DFT results

BVCSi [R3m] by DFT-LDA => density of states within about 0.2 eV of the Fermi energy 0.450 states/eV per atom, ⟨v_F⟩ 3.303 10⁵ m/s
P1 Sb1 Zn3 [Pmm2] by DFT (PBEsol) => average volume per atom 21 Å³ per atom
In1 Ni1 O3 [P4mm], on the lattice of BiNiO3 by r2SCAN meta-GGA => calculated energy band gap 0.0 eV
As1 Au1 Cu2 S4 [P-42m] by TPSS => calculated energy band gap 0.0 eV
Mg6 O7 Zn1 [R-3m], +2% uniaxial strain along [11-20], other dimensions held by DFT (PBEsol) => electron effective mass m* 0.40 m₀
ZrTiCl8 [P2], +1% biaxial strain in the (001) plane by DFT-LDA => calculated energy band gap 2.3 eV
SnGeSi2O8 [Immm], on the lattice of TiGeSi2O8 by HSE06 hybrid DFT => calculated lowest direct bandgap 5.146 eV
Co3 Fe1 Ni3 Pd1 [P-4m2], +1.2% uniaxial strain along [001] by DFT (PBEsol) => net magnetization 1.2 μB per atom
Al1 Ga1 In1 N3 [P3m1], +1.5% biaxial strain in the (0001) plane by r2SCAN meta-GGA => directionally averaged hole effective mass (harmonic mean) 0.593 m₀
BAs, sheet by RPBE => calculated energy band gap 0.9 eV
Cd1 Pt1 Se1 Te1 [P4/mmm] by r2SCAN+SOC => E_form -0.2 eV/atom
InAl7N8 [P3m1], on the lattice of GaAl7N8 by MS2 => electron effective mass m* 0.54 m₀
Ba3 O9 Sn1 Ti2 [Amm2] by TPSS (remark: doubtful) => directionally averaged hole effective mass (harmonic mean) 1.179 m₀
Mo2 S8 W1 Zr1 [Pmm2] by TPSS => calculated energy band gap 0.0 eV
C1 N1 Ti2 [P4/mmm] by rev-vdW-DF2 => density of states within about 0.2 eV of the Fermi energy 0.321 states/eV per atom, ⟨v_F⟩ 5.901 10⁵ m/s
ZrWTi2C4 [R-3m], -3% biaxial strain in the (0001) plane by DFT (PBEsol) => average volume per atom 10 Å³ per atom
C1 Hf3 N5 W3 [P3m1] by PET-OMat-S (machine-learned potential) => E_form -0.8 eV/atom
I6 Pb1 Sn1 [R3] by PBE0@PBE => calculated lowest direct bandgap 1.906 eV
Al1 Ga1 In2 P4 [P-4m2], +1% biaxial strain in the (001) plane, other dimensions held by GW (G₀W₀@PBE) => calculated lowest direct bandgap 1.835 eV
TiSiO4 (titanium orthosilicate) [Cmmm] by GW (G₀W₀@PBE) => calculated lowest direct bandgap 2.712 eV
rocksalt silver(I) chloride [Fm-3m] by PW91 => average volume per atom 22 Å³ per atom [experimental value: volume = 21.33 Å³/atom (diffraction)]
δ-TaN [Fm-3m] by DFT (PBE) => average volume per atom 11 Å³ per atom [experimental value: TaN (P6/mmm): volume = 11.31 Å³/atom (diffraction)]
Ca1 In1 P2 Rb1 [P-4m2], +1.2% biaxial strain in the (001) plane by r2SCAN+D3(BJ) => calculated energy band gap 1.1 eV
bcc iron by r2SCAN meta-GGA => density of states within about 0.2 eV of the Fermi energy 0.754 states/eV per atom, ⟨v_F⟩ 4.436 10⁵ m/s, spin polarization ratio near the Fermi energy -67.43 %, Hill shear modulus 64.84 GPa, E_VRH 173.9 GPa, c11 229.1 GPa [experimental value: shear modulus = 81.6 GPa (293 K, soft), Young's modulus = 210 GPa (α, 293 K), C11 = 237 GPa (α, single crystal)]
Cd4SSeTe2 [P3m1] by MACE-MPA-0 (machine-learned potential) => average volume per atom 32 Å³ per atom
Cd1 Hg1 Te3 Zn1 [P3m1] by DFT (PBE) => cell parameter a 4.587 Å, unit cell dimension c 11.26 Å, crystallographic density D_x 6.163 g cm⁻³, average nearest-neighbour interatomic distance 2.774 Å
Ge1 O8 Si1 Zr2 [I-4], +1.2% uniaxial strain along [110] by DFT (PBE) => energy relative to the unstrained structure 1.236 meV atom⁻¹, uniaxial stress σ (positive in tension) 3.346 GPa
Ge1 Hf1 O6 Sr2 [Fm-3m] by DFT (PBEsol) => electron effective mass m* 0.37 m₀
Cr1 Li1 Mg6 O8 [P4/mmm] by mBJ => highest spin moment of any atom 2.722 μ_B
Mo1 N2 Zr1 [P-3m1], -4.5% biaxial strain in the (0001) plane by DFT (PBE) => density of states within about 0.2 eV of the Fermi energy 0.270 states/eV per atom, energy relative to the unstrained structure 84.73 meV atom⁻¹, mean in-plane stress (negative in compression) -29.29 GPa
Ta2O5 [Pmmn] by SevenNet-0+D3(BJ) (machine-learned potential) (remark: doubtful) => average volume per atom 14 Å³ per atom [experimental value: Ta2O5 (Pmmm): volume = 12.73 Å³/atom (diffraction)]
Ag2S [Cmcm], -0.5% biaxial strain in the (001) plane by RPBE (remark: without LO-TO splitting) => ω_max(Γ) 282 cm⁻¹